First-principles data

Zr4Ru8SnGe3 (Pm-3m); PET-OMat-S (machine-learned potential); aggregate compressional wave velocity V_P: 5.764 km/s; isotropic aggregate V_S: 3.134 km/s; Debye temperature from elastic constants: 414.4 K
monoclinic In₂Ga₂AlSb₅ (C2, No. 5); PET-OMat-S+D3(BJ) (machine-learned potential); aggregate compressional wave velocity V_P: 3.789 km/s; isotropic aggregate V_S: 2.070 km/s; Debye temperature from elastic constants: 218.2 K
cubic CoNiAl₂ (Fm-3m, No. 225); EAM (force field); aggregate compressional wave velocity V_P: 5.316 km/s; isotropic aggregate V_S: 2.235 km/s; Debye temperature from elastic constants: 318.5 K
rhombohedral RuBi₂AlO₆ (R-3, No. 148); DFT (PBEsol); aggregate compressional wave velocity V_P: 5.073 km/s; isotropic aggregate V_S: 2.526 km/s; Debye temperature from elastic constants: 374.0 K
cubic NbAu₂ (Fd-3m, No. 227); PET-OMat-S (machine-learned potential); aggregate compressional wave velocity V_P: 3.666 km/s; isotropic aggregate V_S: 1.589 km/s; Debye temperature from elastic constants: 202.1 K
cubic Ca₂AlNbO₆ (Fm-3m, No. 225); SevenNet-l3i5 (machine-learned potential); aggregate compressional wave velocity V_P: 8.419 km/s; isotropic aggregate V_S: 4.666 km/s; Debye temperature from elastic constants: 681.9 K
Nb4V4Ru4Al3Ga (P-43m); PET-OMat-S (machine-learned potential); aggregate compressional wave velocity V_P: 6.220 km/s; isotropic aggregate V_S: 3.357 km/s; Debye temperature from elastic constants: 449.5 K
cubic NbN (Fm-3m, No. 225), in the unit cell of HfN; MACE-MPA-0 (machine-learned potential); aggregate compressional wave velocity V_P: 6.284 km/s; isotropic aggregate V_S: 2.675 km/s; Debye temperature from elastic constants: 397.2 K [lab value: unstrained NbN (Fm-3m): Debye temperature = 363 K (calorimetric, heat capacity); unstrained NbN (hexagonal epsilon-NbN, P63/mmc): longitudinal speed of sound = 8.77 km/s (ceramic, 300 K, ultrasonic interferometry), transverse speed of sound = 4.91 km/s (ceramic, 300 K, ultrasonic interferometry)]
cubic GaSe (Fm-3m, No. 225); PET-MAD-S 1.6 (machine-learned potential); aggregate compressional wave velocity V_P: 4.046 km/s; isotropic aggregate V_S: 2.091 km/s; Debye temperature from elastic constants: 255.2 K [lab value: GaSe (hexagonal, P63/mmc): Debye temperature = 190 K (at 0 K)]
cubic Ge₃P₄ (P-43m, No. 215); PET-OMat-S (machine-learned potential); aggregate compressional wave velocity V_P: 5.151 km/s; isotropic aggregate V_S: 3.194 km/s; Debye temperature from elastic constants: 381.2 K
cubic Cu₇Tl (Fm-3m, No. 225); GFN1-xTB (tight binding); aggregate compressional wave velocity V_P: 3.051 km/s; isotropic aggregate V_S: 1.308 km/s; Debye temperature from elastic constants: 175.8 K
cubic Ba₃GeO (Pm-3m, No. 221), in the unit cell of Ba₃SnO; DFT (PBEsol); aggregate compressional wave velocity V_P: 3.583 km/s; isotropic aggregate V_S: 2.176 km/s; Debye temperature from elastic constants: 226.0 K
cubic BaPtSn (P2₁3, No. 198); PET-MAD-S 1.6 (machine-learned potential); aggregate compressional wave velocity V_P: 3.154 km/s; isotropic aggregate V_S: 1.434 km/s; Debye temperature from elastic constants: 154.0 K
IrGe (P63/mmc); hybrid DFT (HSE06); aggregate compressional wave velocity V_P: 4.792 km/s; isotropic aggregate V_S: 2.361 km/s; Debye temperature from elastic constants: 313.0 K [lab value: IrGe (orthorhombic MnP-type, Pnma): Debye temperature = 158 K (ceramic, calorimetric, low-temperature specific heat fit below 6 K)]
hexagonal Fe₃GaSn₂ (P6/mmm, No. 191); DFT (PBEsol) (remark: not the ground state); aggregate compressional wave velocity V_P: 5.304 km/s; isotropic aggregate V_S: 2.930 km/s; Debye temperature from elastic constants: 383.8 K
ScAgCuAl (F-43m); PET-OMat-S (machine-learned potential); aggregate compressional wave velocity V_P: 4.816 km/s; isotropic aggregate V_S: 2.279 km/s; Debye temperature from elastic constants: 299.9 K
orthorhombic Al₈P₅As₃ (Amm2, No. 38); DFT (r2SCAN); aggregate compressional wave velocity V_P: 7.213 km/s; isotropic aggregate V_S: 4.122 km/s; Debye temperature from elastic constants: 491.2 K
cubic K₂TiPoO₆ (Fm-3m, No. 225); DFT (PBEsol); aggregate compressional wave velocity V_P: 7.050 km/s; isotropic aggregate V_S: 4.244 km/s; Debye temperature from elastic constants: 596.7 K
cubic Ta₆AgAu (Pm-3, No. 200); EAM (force field); aggregate compressional wave velocity V_P: 3.984 km/s; isotropic aggregate V_S: 1.825 km/s; Debye temperature from elastic constants: 230.2 K
cubic Ti₂MoRh (Fm-3m, No. 225); PET-OMat-S (machine-learned potential); aggregate compressional wave velocity V_P: 5.906 km/s; isotropic aggregate V_S: 2.989 km/s; Debye temperature from elastic constants: 402.6 K
cubic Pb₄Po₃Te (Pm-3m, No. 221); PET-MAD-S 1.6 (machine-learned potential); aggregate compressional wave velocity V_P: 2.514 km/s; isotropic aggregate V_S: 1.263 km/s; Debye temperature from elastic constants: 126.9 K
orthorhombic Fe₄Pt₃Mn (Pmmm, No. 47); DFT (r2SCAN); aggregate compressional wave velocity V_P: 4.532 km/s; isotropic aggregate V_S: 2.166 km/s; Debye temperature from elastic constants: 301.8 K
monoclinic GdC₂ (C2/m, No. 12); hybrid DFT (HSE06); aggregate compressional wave velocity V_P: 5.009 km/s; isotropic aggregate V_S: 2.691 km/s; Debye temperature from elastic constants: 374.1 K
orthorhombic Co₄SiGe (Pmc2₁, No. 26); DFT (PBEsol); aggregate compressional wave velocity V_P: 6.548 km/s; isotropic aggregate V_S: 3.489 km/s; Debye temperature from elastic constants: 527.1 K
tetragonal CuFeBi (P4/nmm, No. 129); DFT (PBEsol); aggregate compressional wave velocity V_P: 3.629 km/s; isotropic aggregate V_S: 1.909 km/s; Debye temperature from elastic constants: 248.2 K
FeMn2PtNi4 (Pmmm); DFT (r2SCAN) (remark: not the ground state); aggregate compressional wave velocity V_P: 5.420 km/s; isotropic aggregate V_S: 2.875 km/s; Debye temperature from elastic constants: 415.3 K
cubic CoAu₇ (Fm-3m, No. 225); EAM (force field) (remark: not the ground state); aggregate compressional wave velocity V_P: 3.474 km/s; isotropic aggregate V_S: 1.377 km/s; Debye temperature from elastic constants: 183.4 K
orthorhombic Fe₃Ir₁₃ (Amm2, No. 38); DFT (r2SCAN); aggregate compressional wave velocity V_P: 5.312 km/s; isotropic aggregate V_S: 3.019 km/s; Debye temperature from elastic constants: 415.3 K
orthorhombic RbGeCl₃ (Cmcm, No. 63); DFT (PBEsol); aggregate compressional wave velocity V_P: 3.604 km/s; isotropic aggregate V_S: 1.933 km/s; Debye temperature from elastic constants: 215.3 K
orthorhombic Pd₆CoAl₂ (Fmmm, No. 69); DFT (PBEsol) (remark: not the ground state); aggregate compressional wave velocity V_P: 5.053 km/s; isotropic aggregate V_S: 2.314 km/s; Debye temperature from elastic constants: 323.2 K
Ba2UCrO6 (Fm-3m); PET-OMat-S (machine-learned potential); aggregate compressional wave velocity V_P: 5.584 km/s; isotropic aggregate V_S: 3.178 km/s; Debye temperature from elastic constants: 427.4 K
cubic Co₃GaC (Pm-3m, No. 221); SOGGA; aggregate compressional wave velocity V_P: 7.028 km/s; isotropic aggregate V_S: 3.758 km/s; Debye temperature from elastic constants: 581.2 K